Simulation summary

Compound	Symmetry	Method	Remark	Result	experimental value
cubic IrVGe	F-43m	PET-OMAD-S (machine-learned potential)	-	GH 57.08 GPa; Young's modulus E in the Hill approximation 155.6 GPa; C11 243.5 GPa; C12 162.0 GPa; C44 71.50 GPa; Poisson's ratio (Hill) 0.363	-
tetragonal In4Ag2Zr	P4/mmm	PET-MAD-S 1.6 (machine-learned potential)	-	GH 29.06 GPa; Young's modulus E in the Hill approximation 76.45 GPa; C11 111.0 GPa; C12 48.80 GPa; C13 46.80 GPa; C33 113.7 GPa	-
trigonal Zr2ScN3	P-3m1	PET-MAD-S 1.6 (machine-learned potential)	-	GH 148.6 GPa; Young's modulus E in the Hill approximation 360.6 GPa; C11 398.1 GPa; C12 107.1 GPa; C13 125.0 GPa; C33 379.4 GPa	-
tetragonal VAgBeO4	I-4	SevenNet-l3i5 (machine-learned potential)	-	GH 25.24 GPa; Young's modulus E in the Hill approximation 66.72 GPa; C11 103.2 GPa; C12 47.59 GPa; C13 45.32 GPa; C33 82.52 GPa	-
cubic NiTa3	Pm-3n	BEEF-vdW	-	GH 95.90 GPa; Young's modulus E in the Hill approximation 248.2 GPa; C11 406.1 GPa; C12 98.29 GPa; C44 69.20 GPa; highest Γ-point phonon frequency of the simulation cell 266.6 1/cm	-
orthorhombic ordered Hf0.25Zr0.75N	Pmmm	PET-MAD-S 1.6 (machine-learned potential)	-	GH 131.2 GPa; Young's modulus E in the Hill approximation 326.1 GPa; Poisson's ratio (Hill) 0.242; longitudinal acoustic velocity (polycrystalline average) 6.635 km/s; speed of sound (shear waves, polycrystal) 3.870 km/s; θD from the mean sound velocity 557.6 K	-
hexagonal Co2Y2Te	P-6m2	HSE	doubtful	GH 27.42 GPa; Young's modulus E in the Hill approximation 73.60 GPa; C11 103.2 GPa; C12 74.90 GPa; C13 50.57 GPa; C33 140.7 GPa	-
tetragonal Al4PAsSb2	P-4m2	LDA	-	GH 38.06 GPa; Young's modulus E in the Hill approximation 95.99 GPa; C11 125.8 GPa; C12 26.57 GPa; C13 49.07 GPa	-
orthorhombic GaS	Pnnm	GGA-PBEsol	-	GH 24.66 GPa; Young's modulus E in the Hill approximation 57.76 GPa; highest Γ-point phonon frequency of the simulation cell 385.4 1/cm; Poisson's ratio (Hill) 0.171; longitudinal acoustic velocity (polycrystalline average) 3.837 km/s; speed of sound (shear waves, polycrystal) 2.417 km/s	-
orthorhombic CuPtNd2	Amm2	PET-OMat-S (machine-learned potential)	-	GH 21.06 GPa; Young's modulus E in the Hill approximation 57.58 GPa; Poisson's ratio (Hill) 0.367; longitudinal acoustic velocity (polycrystalline average) 3.269 km/s; speed of sound (shear waves, polycrystal) 1.498 km/s; θD from the mean sound velocity 173.8 K	-
hexagonal BaRbSb	P63/mmc	GGA-PBEsol	-	GH 9.98 GPa; Young's modulus E in the Hill approximation 26.00 GPa; C11 43.04 GPa; C12 32.22 GPa; C13 5.43 GPa; C33 35.46 GPa	-
orthorhombic PtCoW2	Pmm2	PET-OMat-S (machine-learned potential)	-	GH 114.3 GPa; Young's modulus E in the Hill approximation 299.3 GPa; Poisson's ratio (Hill) 0.309; longitudinal acoustic velocity (polycrystalline average) 4.815 km/s; speed of sound (shear waves, polycrystal) 2.534 km/s; θD from the mean sound velocity 346.0 K	-
HfZr2Ru3Fe3Si3	Imm2	MACE-MPA-0 (machine-learned potential)	-	GH 85.35 GPa; Young's modulus E in the Hill approximation 224.1 GPa; highest Γ-point phonon frequency of the simulation cell 299.4 1/cm; enthalpy of mixing ΔH_mix from the F-43m end members ZrRuFeSi and HfRuFeSi -0.905 meV atom⁻¹; Poisson's ratio (Hill) 0.313; longitudinal acoustic velocity (polycrystalline average) 5.906 km/s	-
rhombohedral ZnSiN2	R-3m	PET-OMat-S (machine-learned potential)	-	GH 77.85 GPa; Young's modulus E in the Hill approximation 209.0 GPa; C11 483.5 GPa; C12 140.1 GPa; C13 98.17 GPa; C33 369.7 GPa	-
orthorhombic GaNi4La	Cmmm	PET-OMat-S (machine-learned potential)	-	GH 53.66 GPa; Young's modulus E in the Hill approximation 141.1 GPa; Poisson's ratio (Hill) 0.314; longitudinal acoustic velocity (polycrystalline average) 4.896 km/s; speed of sound (shear waves, polycrystal) 2.548 km/s; θD from the mean sound velocity 345.4 K	-
orthorhombic AlGa2NP2	Imm2	PET-OMAD-S+D3(BJ) (machine-learned potential)	-	GH 57.48 GPa; Young's modulus E in the Hill approximation 147.2 GPa; Poisson's ratio (Hill) 0.280; empirical Vickers hardness estimate 8.680 GPa; longitudinal acoustic velocity (polycrystalline average) 6.739 km/s; speed of sound (shear waves, polycrystal) 3.724 km/s	-
rhombohedral Sb4Se3	R-3m	rVV10	-	GH 21.06 GPa; Young's modulus E in the Hill approximation 53.58 GPa; C11 81.21 GPa; C12 27.24 GPa; C13 27.50 GPa; C33 42.97 GPa	-
B1 MgSe	-	GGA-PBEsol	-	GH 44.55 GPa; Young's modulus E in the Hill approximation 108.9 GPa; energy difference ΔE with respect to the zincblende phase -49.98 meV atom⁻¹; Poisson's ratio (Hill) 0.223; longitudinal acoustic velocity (polycrystalline average) 5.425 km/s	-
K2BaCd2O4	C2/m	GGA-PBEsol	-	GH 22.93 GPa; Young's modulus E in the Hill approximation 58.82 GPa; Poisson's ratio (Hill) 0.282; longitudinal acoustic velocity (polycrystalline average) 3.981 km/s; speed of sound (shear waves, polycrystal) 2.192 km/s	-
TiP2O6F2	P-3	SevenNet-l3i5+D3(BJ) (machine-learned potential)	-	GH 21.57 GPa; Young's modulus E in the Hill approximation 49.31 GPa; C11 91.63 GPa; C12 -15.63 GPa; C13 18.82 GPa; C33 18.70 GPa	-
tetragonal TcKRb2O4	I-4	GGA-PBEsol	-	GH 11.48 GPa; Young's modulus E in the Hill approximation 30.63 GPa; C11 73.92 GPa; C12 24.88 GPa; C13 22.63 GPa	-
orthorhombic AlGa3N2P2	Amm2	PET-OMAD-S (machine-learned potential)	-	GH 62.15 GPa; Young's modulus E in the Hill approximation 158.3 GPa; Poisson's ratio (Hill) 0.273; empirical Vickers hardness estimate 9.385 GPa; longitudinal acoustic velocity (polycrystalline average) 6.689 km/s; speed of sound (shear waves, polycrystal) 3.736 km/s	-
rhombohedral FeCe2KO6	R-3	r²SCAN	-	GH 35.29 GPa; Young's modulus E in the Hill approximation 90.29 GPa; C11 174.3 GPa; C12 85.18 GPa; C13 7.64 GPa; C33 109.1 GPa	-
monoclinic La4CSeS2	P2/m	PET-MAD-S 1.6 (machine-learned potential)	-	GH 43.55 GPa; Young's modulus E in the Hill approximation 108.6 GPa; Poisson's ratio (Hill) 0.246; longitudinal acoustic velocity (polycrystalline average) 4.706 km/s; speed of sound (shear waves, polycrystal) 2.729 km/s; θD from the mean sound velocity 307.4 K	-
NaGaSnO4	I-4	PET-OMAD-S (machine-learned potential)	-	GH 15.99 GPa; Young's modulus E in the Hill approximation 42.18 GPa; C11 80.37 GPa; C12 31.05 GPa; C13 31.98 GPa; C33 35.06 GPa	-
Mg2CdZn2Te5	I-4m2	PET-MAD-S 1.6 (machine-learned potential)	-	GH 16.99 GPa; Young's modulus E in the Hill approximation 44.64 GPa; C11 67.28 GPa; C12 18.89 GPa; C13 32.74 GPa; C33 56.61 GPa	-
trigonal Ag3HF2	P-3m1	PET-MAD-S 1.6 (machine-learned potential)	-	GH 8.00 GPa; Young's modulus E in the Hill approximation 23.22 GPa; C11 79.92 GPa; C12 64.14 GPa; C13 83.88 GPa; C33 159.0 GPa	-
rock salt KBr	Fm-3m	PET-OMAD-S (machine-learned potential)	-	GH 7.84 GPa; Young's modulus E in the Hill approximation 20.02 GPa; C11 34.96 GPa; C12 4.85 GPa; C44 4.91 GPa; Poisson's ratio (Hill) 0.276	shear modulus = 7.2 GPa (rocksalt), Young's modulus = 26.9 GPa (cubic, single crystal), C11 = 34.68 GPa (NaCl type, single crystal, 298 K, adiabatic), C12 = 5.6 GPa (single crystal, extrapolated to 0 K), C44 = 5.07 GPa (cubic, single crystal, 298 K), Poisson's ratio = 0.282 (isotropic average of measured elastic constants)
tetragonal SnCd2Se4	I-42m	PET-OMat-S (machine-learned potential)	-	GH 12.01 GPa; Young's modulus E in the Hill approximation 30.67 GPa; C11 31.82 GPa; C12 14.31 GPa; C13 20.40 GPa; C33 35.52 GPa	-
orthorhombic AuPtAg10	Fmmm	EAM (force field)	-	GH 33.70 GPa; Young's modulus E in the Hill approximation 91.59 GPa; highest Γ-point phonon frequency of the simulation cell 182.4 1/cm; enthalpy of mixing ΔH_mix from the Pmmm end members Ag5Pt and Ag5Au 15.94 meV atom⁻¹; Poisson's ratio (Hill) 0.359; longitudinal acoustic velocity (polycrystalline average) 3.539 km/s	-
monoclinic Zn2BeGe3As6	C2	SevenNet-0 (machine-learned potential)	-	GH 19.25 GPa; Young's modulus E in the Hill approximation 52.10 GPa; Poisson's ratio (Hill) 0.353; longitudinal acoustic velocity (polycrystalline average) 4.124 km/s; speed of sound (shear waves, polycrystal) 1.964 km/s; θD from the mean sound velocity 233.4 K	-
rhombohedral LiCsS	R-3m	GGA-PBEsol	-	GH 3.94 GPa; Young's modulus E in the Hill approximation 9.64 GPa; C11 21.98 GPa; C12 4.77 GPa; C13 2.25 GPa	-